At the TASK level, YPtSb (F-43m) (-2.25% uniaxial strain along [111], other dimensions held) shows a calculated smallest direct gap of 0.503 eV. In the lab, unstrained YPtSb (F-43m) shows a band gap of 0.16 eV (high-temperature resistivity). According to DFT (PBEsol), YSi2TaSe8 (#119) has a calculated band gap of 0.24 eV. According to AM05+SOC, WCuAl intermetallic (#151) (remark: doubtful: it includes the strain energy of another functional's geometry) has a formation energy of 0.23 eV per atom. At the DFT (PBEsol) level, Pt2CuZn intermetallic (#65) shows a formation energy of -0.36 eV per atom. According to DFT (PBEsol), YAgTeSe (#35) has a bulk modulus of 51 GPa. According to r2SCAN meta-GGA, Ta2TiSi3C6 (P3m1) (remark: without LO-TO splitting) has a highest zone-center phonon of 786 cm⁻¹. At the HSE06 hybrid DFT level, Li2MgGa intermetallic (#225) shows an elastic constant C44 of 47.59 GPa and a Poisson's ratio (Hill average) of 0.212. According to HSE06 hybrid DFT, Ti2WNi intermetallic (#225) has a bulk modulus of 188 GPa.